GGA-PBEsol run on gamma′-Co4N, +1% strain applied along the [111] axis finished: mean density of states in a window of roughly ±0.2 eV centred on E_F = 1.324 states/eV per atom, spin polarization around the Fermi energy = -79.03 %, maximum atom-resolved spin moment = 1.929 μ_B, strain energy E_s = 0.740 meV per atom, uniaxial stress (+ tensile, − compressive) = 2.370 GPa [observed: Co4N (Pm-3m): ordered moment = 1.43 μB (film, for Co, 300 K, XMCD)]
TASK run on PdGa2S4 (C2/m), cell parameters taken from FeGa2S4 finished: mean density of states in a window of roughly ±0.2 eV centred on E_F = 0.580 states/eV per atom
GGA-PBEsol run on SrRu2Ga3 (P6/mmm) finished: mean density of states in a window of roughly ±0.2 eV centred on E_F = 0.782 states/eV per atom, Hill shear modulus = 48.33 GPa, polycrystalline Young's modulus (Hill) = 127.0 GPa, elastic stiffness constant C11 = 151.9 GPa, elastic stiffness constant C12 = 61.31 GPa, elastic stiffness constant C13 = 106.8 GPa
HSE run on Ti2MoNi (Fm-3m) finished: mean density of states in a window of roughly ±0.2 eV centred on E_F = 0.318 states/eV per atom, ⟨v_F⟩ = 5.321 10⁵ m/s
r²SCAN+rVV10 run on Au5Sn (R32) finished: mean density of states in a window of roughly ±0.2 eV centred on E_F = 0.260 states/eV per atom
HSE run on Nb3W4Mo (P4/mmm) finished: mean density of states in a window of roughly ±0.2 eV centred on E_F = 0.413 states/eV per atom
HISS run on Mo2CuNi (Pmm2) finished: mean density of states in a window of roughly ±0.2 eV centred on E_F = 0.412 states/eV per atom, ⟨v_F⟩ = 4.918 10⁵ m/s
GGA-PBEsol run on WRu2Ge (P4/mmm) finished: mean density of states in a window of roughly ±0.2 eV centred on E_F = 0.671 states/eV per atom, ⟨v_F⟩ = 4.864 10⁵ m/s, Hill shear modulus = 120.9 GPa, polycrystalline Young's modulus (Hill) = 318.1 GPa, elastic stiffness constant C11 = 500.4 GPa, elastic stiffness constant C12 = 137.4 GPa
r²SCAN-L run on Hf2CuIn (P4/mmm) finished: mean density of states in a window of roughly ±0.2 eV centred on E_F = 0.699 states/eV per atom, ⟨v_F⟩ = 3.084 10⁵ m/s
WC run on Ru2Ir (P6_3/mmc) finished: mean density of states in a window of roughly ±0.2 eV centred on E_F = 0.813 states/eV per atom
r²SCAN run on TiAs2 (P6_422) (remark: doubtful) finished: mean density of states in a window of roughly ±0.2 eV centred on E_F = 0.508 states/eV per atom
N12 run on NbIrCo2 (P4/mmm), +0.8% (110) biaxial strain finished: mean density of states in a window of roughly ±0.2 eV centred on E_F = 0.843 states/eV per atom, ⟨v_F⟩ = 3.123 10⁵ m/s, free-carrier plasma energy averaged over all directions = 4.691 eV, orientation-averaged ρλ product = 9.638 10⁻¹⁶ Ω m², strain energy E_s = 2.162 meV per atom, average in-plane stress (tensile positive) = 4.077 GPa
GGA-PBEsol run on TaW2VP4 (C2) finished: mean density of states in a window of roughly ±0.2 eV centred on E_F = 0.465 states/eV per atom, Hill shear modulus = 143.3 GPa, polycrystalline Young's modulus (Hill) = 355.8 GPa, Poisson's ratio (Voigt–Reuss–Hill average) = 0.241, polycrystalline longitudinal sound velocity = 6.312 km s⁻¹, aggregate shear-wave velocity V_S = 3.686 km s⁻¹
SCAN run on TaGe (I4_1md), cell parameters taken from TaP finished: mean density of states in a window of roughly ±0.2 eV centred on E_F = 0.737 states/eV per atom, ⟨v_F⟩ = 2.694 10⁵ m/s
HSE run on Ti2ReB2 (P4/mbm) finished: mean density of states in a window of roughly ±0.2 eV centred on E_F = 0.189 states/eV per atom
GGA-PBEsol run on TiPdSi2 (Pmn21) finished: mean density of states in a window of roughly ±0.2 eV centred on E_F = 0.414 states/eV per atom, Hill shear modulus = 48.45 GPa, polycrystalline Young's modulus (Hill) = 132.1 GPa, Poisson's ratio (Voigt–Reuss–Hill average) = 0.363, polycrystalline longitudinal sound velocity = 6.035 km s⁻¹, aggregate shear-wave velocity V_S = 2.796 km s⁻¹
PBEsol+SOC run on PtNi5Sn2 (I4/mmm) (remark: doubtful: the average over energy may be far from the value at the Fermi level itself, and can even change the other way) finished: mean density of states in a window of roughly ±0.2 eV centred on E_F = 0.579 states/eV per atom
HSE run on MgTiCuZn (F-43m), at 15 GPa finished: mean density of states in a window of roughly ±0.2 eV centred on E_F = 0.383 states/eV per atom, ⟨v_F⟩ = 5.829 10⁵ m/s
HSE run on Nb2Ti2CN3 (Pm) finished: mean density of states in a window of roughly ±0.2 eV centred on E_F = 0.452 states/eV per atom
HSE run on Sc2TiN3 (Immm) finished: mean density of states in a window of roughly ±0.2 eV centred on E_F = 0.189 states/eV per atom
r²SCAN run on MgMo2Pt3 (P4/mmm) (remark: doubtful: the average over energy may be far from the value at the Fermi level itself, and can even change the other way) finished: mean density of states in a window of roughly ±0.2 eV centred on E_F = 0.664 states/eV per atom
WC run on La3InO (P4/mmm) finished: mean density of states in a window of roughly ±0.2 eV centred on E_F = 0.883 states/eV per atom
r²SCAN+D3(BJ) run on ReSeTe (Pm) finished: mean density of states in a window of roughly ±0.2 eV centred on E_F = 0.253 states/eV per atom
MS2 run on Sc2PtO2 (I4/mmm) (remark: doubtful) finished: mean density of states in a window of roughly ±0.2 eV centred on E_F = 0.043 states/eV per atom